Simulation summary

breaking of the Sn-O bond in a cluster model of SnO2, Sn(OH)3-OSn(OH)3, on reaction with HF in the aqueous phase, 3 added explicit waters, c(etchant) = 1 mol/L, via initial addition of the new group to the metal by ωB97M-V/SMD//B3LYP-D4 (remark: this method missed its lab check; the change with temperature is unreliable; the metal has fewer neighbors than in many solids, so may react far more easily than its film; the metal may hold too few waters; ωB97M-V's barriers on metals are below measured ones; forms with a further bridge, which can be much lower, were left out) → largest free energy barrier at 80 °C measured from the reactants or any preceding minimum 49.8 kJ mol⁻¹, decadic logarithm of the Eyring–Polanyi rate per bond in s⁻¹ at 80 °C with etchant at 1 mol dm⁻³ 5.5
germanium, vacancy, at the measured lattice, charge -1, spin 1/2, about Cs symmetry, nucleus: Ge with 3 Ge at 2.51 to 2.53 Å, 3.35 Å from the atom with the most spin by DFT-HSE06 (remark: probably depends on the cell's size; sensitive to the k-mesh) → Voronoi spin population of the atom 0.015 electrons, net s-electron spin within the atom's projector augmented-wave sphere 0.006 electrons, p-orbital spin population in the atom's PAW sphere -0.001 electrons, Nd↑ − Nd↓ in the atom's PAW sphere 0.002 electrons
bcc Mo(110) / one sheet of graphene / hcp Ru(0001) junction, bottom-up order, 17:24:18 commensurate surface cells, strain magnitude ≤ 2.6%, twist of 5° then 29° between successive close-packed rows, sheet zigzag rows taken as its close-packed rows by r²SCAN+rVV10 (remark: an idealized interface; a layer is distorted or partly rebuilt) → interlayer spacing (between the graphene and the upper Ru) 2.72 Å, shortest C-Ru distance (between the graphene and the upper Ru) 2.16 Å
wurtzite GaN (space group P63mc), Ge on N's site, net spin 0 μB at charge +5 and 1 μB at charge +4, in a metastable form at charge +4 by DD-r²SCAN (remark: it has rearranged away from the named sites; the same atoms are lower as another defect; one charge is never the lowest (negative U); an unsure charge correction) → mass-weighted displacement ΔQ between charge states +5 and +4 5.17 amu^½ Å, ΔR_max between charge states +5 and +4 0.41 Å
a free-standing (111) film of 5 cation layers cut from rhombohedral (R3) HfO2, indexed on a 5.1 × 5.1 × 5.1 Å cell, 1×2 cell, with 1 × (O²⁻ added on the positive face and O²⁻ taken off on the negative face) per 88 Å² cell, faces named by its polarization as cut by PBEsol on r²SCAN+rVV10 geometries (remark: not checked against measurements; the film left that phase as it relaxed, and what it became depends on the search) → slab energy in excess of the bulk crystal divided by the total area of both surfaces 0.864 J/m2, E − E(bulk monoclinic P21/c) 430.0 meV per cation, vacuum level step across the film (positive-polarization side minus negative-polarization side) 0.01 eV
atomic Cl adsorbed on bare amorphous InGaZnO4, coverage 0.86 per nm² by rev-vdW-DF2//r²SCAN+rVV10 (remark: not checked against measurements; the gap nearly closes, so it's sensitive to the cell and method; one small patch, and a learned potential made the glass) → adsorption energy, defined as E(adsorbate/surface) − E(surface) − E(free adsorbate) -1.99 eV, ΔE_ads relative to ½ Cl2(g) -0.57 eV
reaction Ru(C6H6)* + O* → Ru(cyclo[CCHCHCHCHCH])* + OH* on Ru(10-15) by optB88-vdW//rev-vdW-DF2 (remark: the same calculation in rev-vdW-DF2 missed its lab check) → ETS − EIS, with the reactants adsorbed separately as the initial state 1.83 eV
Ir(111)/double-layer graphene coincidence interface containing C, one solute atom per 0.83 nm², matched at 13:16 surface cells, rotated by 13.9°, graphene strained by -0.5% and -0.5% by RPBE+D4 (remark: not checked against measurements; an idealized interface, with no sites tried inside the graphene) → solute binding energy at the most stable site relative to an interstitial site in bulk Ir, negative if bound -2.21 eV
gaseous OsBr4, name: osmium tetrabromide by CCSD(T)//ωB97X-D3(BJ) (remark: not checked against measurements) → first VDE of the corresponding monoanion 4.26 eV
a-InZnO (In:Zn = 1:1), O atom (bonded to 4 Zn; 3.79 Å from the defect) at interstitial H (charge -1; as a hydroxyl; nearest metals In at 2.3 Å, In at 2.7 Å, Zn at 2.8 Å, In at 2.8 Å and Zn at 3.0 Å) by DFT-r2SCAN (remark: such values missed their lab check; a learned potential made the glass; it may ionize in a larger cell; metals trap two of the electrons, and in HSE06 such forms are almost never as stable as charge +1; includes a lasting rearrangement of the glass) → ¹⁷O quadrupolar coupling constant C_Q 1.88 MHz, EFG asymmetry parameter η 0.60
SiMe3Cl adsorbed on bare Ir(111), coverage 0.98 per nm², reacted: split into SiC3H9 (on Ir) and Cl (on Ir), 1 Si-Cl bond opened by rev-vdW-DF2 (remark: the same calculation in r2SCAN+rVV10 missed its lab check; other products may be lower) → reaction energy for chemisorption from the gas, with reaction at the surface (negative = exothermic) -1.14 eV
layered hexagonal GaN (layers constrained to be planar) co-doped with 8.33% Be on the cation sublattice and 8.33% O on the anion sublattice, zero external stress, random alloy modelled by one Ga44Be4N44O4 SQS by r²SCAN+rVV10 (remark: not checked against measurements) → total energy relative to the wurtzite structure 436.9 meV per formula unit
amorphous TiO2 surface bearing 4.1 OH groups per nm², reaction C5H13O2Si* + H* → C3H8 + C2H6O2Si* at a full inhibitor layer of trimethoxy(propyl)silane (bound by Si(nPr)(OMe)3 + H* → SiC5H13O2* + CH4O; 2.0 per nm²), surface cell area 1.46 nm² by optB88-vdW//r²SCAN+rVV10 (remark: r2SCAN+rVV10 missed its lab check on layers' densities and losses; one patch of a glass that a learned potential made; other bonds change too) → E_rxn, adsorbed final state 0.02 eV, ΔE_rxn to the separated products 0.40 eV, energy cost of desorbing the volatile by-product 0.38 eV
a 5-atom Ag cluster on monolayer 1T-HfS2, lowest form found, unreacted with the surface by DFT-PBEsol (remark: the same calculation in r2SCAN+rVV10 missed its lab check) → binding energy per atom relative to isolated adatoms (positive = bound) 0.29 eV, energy to remove one atom from the cluster as an isolated adatom 0.20 eV, excess energy per atom relative to the bulk metal 1.10 eV, per-atom atomization energy of the supported cluster, to free atoms and the bare surface 1.98 eV, splitting energy into 3-atom + 2-atom adsorbed clusters 0.96 eV
In on As's site near the interface of Al2O3 on In-terminated InAs(001), 5.1 Å into the InAs from interface 1, the upper cation-terminated (001) face of InAs against Al2O3, at a site bonded to 4 In, Fermi level at the VBM of InAs, against tetragonal In and grey As by HISS (remark: one site in one model; a hybrid's energy for a metal is a doubtful reference; not checked against measurements) → ΔEf, charge state -1 3.16 eV, ΔEf, charge state -2 4.20 eV
pristine Ru(0001) compared to a-Ta2O5 with a surface OH density of 4.7 per nm², initial uptake of bis(ethylcyclopentadienyl)ruthenium after the inhibitor 3-hexyne (100 Pa; a full layer wherever it stays), p_precursor = 10 Pa by transition-state theory on optB88-vdW//r²SCAN+rVV10 (no better than guessing on published processes) (remark: r2SCAN+rVV10 missed its lab check on sticking probabilities; first steps on ideal surfaces, not a film's selectivity; one patch of a glass that a learned potential made; the limits are for a further step that takes 1 s or no time; the slab has a lower form; this approach missed its lab check on selectivity; uptake on Ru(0001) is rough) → lower limit of log10 r_uptake(Ru(0001)) − log10 r_uptake(Ta2O5) at 150 °C -17.2, lower limit of log10 r_uptake(Ru(0001)) − log10 r_uptake(Ta2O5) at 250 °C -15.0, log10(uptake rate on Ru(0001) / uptake rate on Ta2O5) at 150 °C, upper limit -10.4, log10(uptake rate on Ru(0001) / uptake rate on Ta2O5) at 250 °C, upper limit -9.2
elemental silicon, complex of interstitial Si and Ge on a lattice site, charge +1, spin 1/2, about Cs symmetry, nucleus: Si with 4 Si at 2.35 to 2.38 Å, 3.06 Å from the atom with the most spin, mean of 2 alike by r²SCAN on HSE06 geometries (remark: this charge is never the stable one) → Voronoi spin population of the atom 0.020 electrons
rutile cell of 8 TiO2 formula units with substitution of 1 La for Ti and 1 F for O, lowest in energy of the configurations sampled, zero-stress P1 structure, undistorted rutile axes a ≤ b, monodomain at 0 K with strain held fixed by r²SCAN+rVV10 with PBEsol's Born charges and ε∞ (remark: this method missed its lab check; the rutile cell is partly reconstructed; the cell is polar, so this may be a frozen ferroelectric's response; undoped rutile TiO2 comes out much too soft) → large-signal permittivity along c over ±1 MV/cm 51.8, induced polarization at 1 MV/cm in the stiffer direction along the c axis 4.41 μC/cm², energy storage density at 1 MV/cm in the stiffer direction along the c axis 2.19 J/cm³, polarization change ΔP from 0 to 1 MV/cm along the softer of the ±c directions 4.60 μC/cm², stored energy density W at E = 1 MV/cm (E ∥ c, softer sense) 2.30 J/cm³
orthorhombic iridium monosilicide (space group Pnma, #62), (102) surface, outer planes as cut: Si/Ir/Si/Si at depths of 0.0/0.3/0.4/0.7 Å, axes: 5.6 × 3.3 × 6.3 Å by rev-vdW-DF2 (remark: not checked against measurements) → workfunction 4.96 eV [expt.: IrSi (Pnma): work function 5.08 eV (photoemission in UHV)]
isolated neutral Ne–Cd atom pair, spin-polarized (unrestricted), lowest state found by scalar-relativistic r²SCAN → spin-squared expectation value ⟨S²⟩ at 1.8 Å 0.00, spin-squared expectation value ⟨S²⟩ at 2 Å 0.00, spin-squared expectation value ⟨S²⟩ at 2.2 Å 0.00, spin-squared expectation value ⟨S²⟩ at 2.4 Å 0.00, spin-squared expectation value ⟨S²⟩ at 2.6 Å 0.00, spin-squared expectation value ⟨S²⟩ at 2.8 Å 0.00
O-site Cl dopant in amorphous InGaZnO (In/Ga/Zn = 3/1/1), averaged over sites by DD-PBE0 (remark: a learned potential made the glass; not checked against measurements) → reaction energy ΔE for V_O (charge 0) + ½Cl2 → filled site (charge +1) with EF at the conduction band minimum (negative if favourable) -1.62 eV, reaction energy ΔE for V_O (charge +2) + ½Cl2 → filled site (charge +1) with EF at the conduction band minimum (negative if favourable) -1.91 eV
reaction AsHF(g) + e⁻ → AsH⁺(g) + F(g) + 2e⁻ by CCSD(T)//ωB97X-D3(BJ) (remark: not checked against measurements) → thermochemical threshold Eth(0 K) 13.73 eV
dissociative attachment of a free electron to SiI2 (gas phase, products SiI⁻ and I) by r²SCAN-D4//ωB97X-D3(BJ) (remark: not checked against measurements) → thermochemical threshold Eth(0 K) 1.22 eV
formation of GeH4 and GeF3(OH) from H2O and GeF3(GeH3) in aqueous solution, 1 M undissociated species in pure water, implicit solvent only by PBE0-D3(BJ)/SMD//B3LYP-D4 (remark: checked against only a few measurements) → Gibbs free energy change for the reaction at 25 °C 35.8 kJ mol⁻¹